- ordered Sc0.75Al0.25N [Imm2]: DFT (PBEsol) bulk modulus B 175 GPa
- common salt (NaCl), pressurized to 2 GPa: PET-OMAD-S (machine-learned potential) bulk modulus B 35 GPa; vs measured: NaCl (rocksalt, Fm-3m) at ambient pressure: bulk modulus = 25 GPa (adiabatic)
- Cs2SnBr5Cl [I4mm]: PET-OMat-S (machine-learned potential) bulk modulus B 8 GPa
- BeZnS2 [R3m]: PET-OMAD-S (machine-learned potential) bulk modulus B 84 GPa
- ordered CdSe0.25Te0.75 [P-4m2]: DFT (PBEsol) bulk modulus B 44 GPa
- AlTi [P63/mmc]: EAM (force field) bulk modulus B 57 GPa; vs measured: AlTi (γ, P4/mmm): bulk modulus = 110 GPa (298 K)
- KSbO3 [R-3]: PET-OMAD-S (machine-learned potential) bulk modulus B 68 GPa
- gray tin (elemental tin), (110) plane strained biaxially by +1.6%: DFT (PBEsol) bulk modulus B 38 GPa; vs measured: unstrained Sn (Fd-3m): bulk modulus = 42.5 GPa (semiconducting form)
- ordered In0.5Al0.5N [R-3m], applied [1-100]–[0001] shear of +1.12%: DFT (PBEsol) bulk modulus B 215 GPa
- Ti2VCN2 [P3m1]: PET-MAD-S 1.6 (machine-learned potential) bulk modulus B 260 GPa
- Pb2SnS2Se [P-3m1]: PET-OMAD-S (machine-learned potential) bulk modulus B 53 GPa
- CuAu-ordered Al0.5Ga0.5As: DFT (PBEsol) bulk modulus B 71 GPa
- TiTaRu2 [P4/mmm]: DFT (PBEsol) bulk modulus B 251 GPa
- zinc telluride (ZnTe): DFT-LDA bulk modulus B 57 GPa; vs measured: bulk modulus = 51 GPa
- rutile ruthenia: PET-OMAD-S (machine-learned potential) bulk modulus B 264 GPa; vs measured: bulk modulus = 270 GPa (single crystal, high-pressure single-crystal X-ray diffraction)
- 2H-stannic sulfide, (0001) plane strained biaxially by +1.6%: PBE+D3(BJ) bulk modulus B 33 GPa; vs measured: unstrained SnS2 (P-3m1): bulk modulus = 27.9 GPa
- YAu2 [I4/mmm]: PET-OMAD-S (machine-learned potential) bulk modulus B 107 GPa
- RuCoNiAl3 [P4mm]: DFT (PBEsol) bulk modulus B 192 GPa
- Ba2PI [R-3m]: PET-OMat-S+D3(BJ) (machine-learned potential) bulk modulus B 27 GPa
- rock-salt CaS [Fm-3m], at 4 GPa: DFT (PBEsol) bulk modulus B 78 GPa; vs measured: CaS (Fm-3m): bulk modulus = 64 GPa (high-pressure equation of state)
- NbVC [P3m1]: PET-OMAD-S (machine-learned potential) bulk modulus B 204 GPa
- Al3N2P [P3m1]: DFT (PBEsol) bulk modulus B 130 GPa
- ordered Sr0.25Ca0.75 [Pm-3m]: DFT (PBEsol) bulk modulus B 16 GPa
- hexagonal zinc monosulfide, uniaxial [0001] strain of +0.8%: DFT (PBEsol) bulk modulus B 78 GPa; vs measured: unstrained ZnS (P63mc): bulk modulus = 76 GPa (single crystal)